{"compound": "Mn₃CoCu₂Al₆", "space_group": "P4/mmm, tetragonal", "system": "at 20 GPa", "method": "DFT-PBEsol", "mean atomic volume [Å³/atom]": 11.2}
{"compound": "HfTe2", "space_group": "P63/mmc", "method": "rev-vdW-DF2", "mean atomic volume [Å³/atom]": 30.2}
{"compound": "EuAg₅", "space_group": "P6/mmm, hexagonal", "system": "(0001) biaxial strain, ε = -0.5%", "method": "DFT-PBE", "mean atomic volume [Å³/atom]": 21.7, "experimental value": "unstrained EuAg5 (P6/mmm): volume 21.17 Å³/atom (diffraction)"}
{"compound": "In₃AlSb₄", "space_group": "R3m, rhombohedral", "system": "(0001) biaxial strain, ε = +3%", "method": "PET-OMat-S (machine-learned potential)", "mean atomic volume [Å³/atom]": 36.4}
{"compound": "Ba3Fe2O5", "space_group": "Immm", "method": "PBE+U", "mean atomic volume [Å³/atom]": 17.2}
{"compound": "BeCu2", "space_group": "Fd-3m", "method": "DFT-PBE", "mean atomic volume [Å³/atom]": 12.3}
{"compound": "LaAgHf2O6", "space_group": "P4/mmm", "method": "DFT-PBE", "mean atomic volume [Å³/atom]": 13.8}
{"compound": "Ge₃Sn", "space_group": "P2/m, monoclinic", "method": "DFT-PBE", "mean atomic volume [Å³/atom]": 26.9}
{"compound": "Mo2STe3", "space_group": "P3m1", "method": "rev-vdW-DF2", "mean atomic volume [Å³/atom]": 23.2}
{"compound": "Hf₂VCN₂", "space_group": "Immm, orthorhombic", "system": "(001) biaxial strain, ε = +1.2%", "method": "DFT-PBE", "remark": "doubtful", "mean atomic volume [Å³/atom]": 11.3}
{"compound": "BaSrZr2O6", "space_group": "Amm2", "system": "+3.6% biaxial strain in the (001) plane", "method": "rigid-ion Morse (force field)", "remark": "doubtful", "mean atomic volume [Å³/atom]": 15.2}
{"compound": "GeSi₃", "space_group": "Cm, monoclinic", "system": "ε_[100] = +0.75%, uniaxial", "method": "Tersoff (force field)", "mean atomic volume [Å³/atom]": 20.7}